MACE-MPA-0 (machine-learned potential) run on tetragonal Hf1 O6 Sr2 Ti1 (P4/mmm) finished: average volume per atom = 13.2 Å³ per atom
MACE-MPA-0 (machine-learned potential) run on NaLiTi2O4 (C2/m) finished: average volume per atom = 10.3 Å³ per atom
GGA-PBE run on monoclinic In3 O6 Sc1 (Pc) finished: average volume per atom = 12.5 Å³ per atom
GGA-PBEsol run on rhombohedral Cl1 H1 Na2 (R-3m) finished: average volume per atom = 18.2 Å³ per atom
PET-MAD-S 1.6+D3(BJ) (machine-learned potential) run on tetragonal O3 Sr1 Ti1 (P4mm) finished: average volume per atom = 11.8 Å³ per atom [experiment: O3 Sr1 Ti1 (Pm-3m): volume = 11.91 Å³/atom (diffraction)]
GGA-PBE run on MnP-type CrP finished: average volume per atom = 12.2 Å³ per atom [experiment: volume = 12.47 Å³/atom (diffraction)]
GGA-PBEsol run on orthorhombic Co3 Fe2 Ni2 Pt1 (Fmm2) finished: average volume per atom = 11.2 Å³ per atom
GGA-PBEsol run on rhombohedral Ga1 In1 O6 Sc2 (R3) finished: average volume per atom = 11.4 Å³ per atom
GGA-PBEsol run on Ge2BiSb3Te5Se3 (Cm) finished: average volume per atom = 29.9 Å³ per atom
EAM (force field) run on orthorhombic Al7 Ni1 (Fmmm) finished: average volume per atom = 16.0 Å³ per atom
GGA-PBE run on rhombohedral Co4 Ge3 Si1 (R3) finished: average volume per atom = 12.1 Å³ per atom
PET-MAD-S 1.6 (machine-learned potential) run on cubic As1 In4 N3 (P-43m) finished: average volume per atom = 18.3 Å³ per atom
PBE+D3(BJ) run on monoclinic In3 S8 Sb3 Se1 (Cm) finished: average volume per atom = 23.2 Å³ per atom
GGA-PBE run on WTiN2 (P-3m1) finished: average volume per atom = 9.9 Å³ per atom
GGA-PBE run on thiospinel CuTi2S4 (Fd-3m) finished: average volume per atom = 17.9 Å³ per atom [experiment: volume = 17.89 Å³/atom (293 K, diffraction)]
Stillinger-Weber (force field) run on tetragonal S1 Te1 Zn2 (P-4m2) finished: average volume per atom = 24.2 Å³ per atom
GGA-PBEsol run on tetragonal B2 C1 Ce1 Ni2 (I4/mmm) finished: average volume per atom = 10.9 Å³ per atom
SevenNet-l3i5 (machine-learned potential) run on Sr2CuNi3As4 (C222) finished: average volume per atom = 18.4 Å³ per atom
GGA-PBE run on ZrSSe (Imma) finished: average volume per atom = 25.3 Å³ per atom
PBE+D3(BJ) run on orthorhombic Mo2 S1 Se3 (Pmn21) finished: average volume per atom = 19.1 Å³ per atom
r2SCAN+D3(BJ) run on trigonal As2 Ca1 O6 (P-31m) finished: average volume per atom = 11.4 Å³ per atom
GGA-PBEsol run on tetragonal In1 N2 Sc1 (P4/mmm) finished: average volume per atom = 11.9 Å³ per atom
PET-OMAD-S (machine-learned potential) run on orthorhombic Al1 In3 P4 (Amm2) finished: average volume per atom = 24.1 Å³ per atom
r²SCAN run on tetragonal O6 Pb2 Ti1 Zr1 (P4mm) finished: average volume per atom = 13.8 Å³ per atom
GGA-PBEsol run on monoclinic As1 Nb2 P5 Ta3 V1 (Cm) finished: average volume per atom = 15.4 Å³ per atom
GGA-PBEsol run on orthorhombic Ba1 Si1 (Cmcm) finished: average volume per atom = 30.0 Å³ per atom [experiment: volume = 30.97 Å³/atom (diffraction)]
EAM (force field) run on orthorhombic Co1 Cu1 Ni1 Pd1 (Pmm2) finished: average volume per atom = 12.4 Å³ per atom
PET-OMat-S (machine-learned potential) run on rhombohedral Na1 S2 Yb1 (R-3m) finished: average volume per atom = 22.2 Å³ per atom [experiment: volume = 21.68 Å³/atom (293 K, diffraction)]
PET-OMAD-S+D3(BJ) (machine-learned potential) run on monoclinic Al2 Ga1 In1 N4 (Pm) finished: average volume per atom = 11.7 Å³ per atom
LDA run on monoclinic Cl1 N1 Os2 P2 (Pc) finished: average volume per atom = 13.6 Å³ per atom
r²SCAN run on triclinic Ge1 O8 Si2 Sn1 (P1) finished: average volume per atom = 16.7 Å³ per atom
GGA-PBEsol run on monoclinic Bi3 Cu4 S8 Sb1 (Pm) finished: average volume per atom = 20.9 Å³ per atom